DFT results

[PBEsol] GeSiO₄ (space group No. 65), in the unit cell of SnSiO₄: nearest-neighbor distance averaged over all atoms = 1.893 Å, avg. NN distance at the Ge site (6 neighbors) = 1.976 Å
[PBEsol+DMFT] WMo₂O₈ (space group No. 164): calculated E_gap = 0.0 eV
[vdW-DF3-opt1] Hf2Pt2GaBi (space group P-4m2): ΔEf = -0.8 eV/atom
[LDA] β-BeO, +3% equibiaxial strain in (100), other strain components zero: electron effective mass m* = 0.57 m_0
[PBEsol] InNi₄Ga₃ (space group No. 166): electronic DOS in a window of about ±0.2 eV centered on the Fermi energy = 0.445 states/eV per atom
[PBEsol] Y2ScHf3Ir6 (space group Immm): electronic DOS in a window of about ±0.4 eV centered on the Fermi energy = 0.630 states/eV per atom
[r²SCAN] Ba₂SnPbO₆ (space group No. 123): electronic DOS in a window of about ±0.2 eV centered on the Fermi energy = 0.083 states/eV per atom
[rev-vdW-DF2] ZnAl₂Se₄ (space group No. 166): hole effective mass mh* harmonically averaged over directions = 0.668 m_0
[HISS+SOC] fluorite-type PtSn₂: V/N = 22 Å^3/atom [measured: volume 22.25 Å³/atom (diffraction)]
[r2SCAN+rVV10] ZrCrSe₄ (space group No. 10): ΔEf = -1.1 eV/atom
[PET-OMat-S (machine-learned potential)] Ag₇Ni₂ (space group No. 139), I4/mmm before relaxation: V/N = 16 Å^3/atom
[MS-PBEl] Ag₂HgSiSTe₃ (space group No. 8): hole effective mass mh* harmonically averaged over directions = 0.185 m_0
[PBEsol] TaMnIr₂ (space group No. 47), at 6 GPa (remark: not the ground state): V/N = 14 Å^3/atom
[PBEsol] CsScS₂ (space group No. 166): electron effective mass m* = 0.49 m_0
[PBEsol] TiMnRh2 (space group Pmmm): V/N = 14 Å^3/atom
[PBEsol] Ti₂BAs (space group No. 63): bulk modulus B0 = 134 GPa
[PET-OMat-S (machine-learned potential)] Ba₂RuFeO₆ (space group No. 225): lowest Γ-point phonon frequency excluding acoustic modes (imaginary reported as negative) = 124.4 cm-1
[r²SCAN] LaFeSe3 (space group Pnma), spins alternating (110) planes: net magnetic moment μ = 0.0 Bohr magnetons per atom
[SevenNet-l3i5 (machine-learned potential)] MnCoPtAl (space group F-43m), +1% biaxial strain in the (110) plane: strain energy per atom = 1.608 meV per atom, half-trace of the in-plane stress tensor (compression negative) = 1.831 GPa
[PBEsol+DMFT] Cr3Hf2Ta3C8 (space group P2/m), +3% uniaxial strain along [001]: largest long-lived d-shell local moment in the paramagnetic state = 1.280 Bohr magnetons, maximum instantaneous local moment of a d shell = 2.242 Bohr magnetons, quasiparticle mass renormalization = 2.350
[r²SCAN] C₂₀Br₁₄N₄ (space group No. 2), at 3 GPa: calculated E_gap = 1.3 eV
[MACE-MPA-0 (machine-learned potential)] ZrSnSi₄CGe₅ (space group No. 146) (remark: doubtful: it relaxed to a cell whose proportions differ from the given one's by over 8%): V/N = 19 Å^3/atom
[vdW-DF-C09] ZnHgSSe (space group No. 156), (101̄0) plane strained biaxially by -4.5%: electron effective mass m* = 0.06 m_0
[MACE-MPA-0 (machine-learned potential)] Al₄PAsSb₂ (space group No. 8), uniaxial strain ε = +1.5% along [001]: V/N = 26 Å^3/atom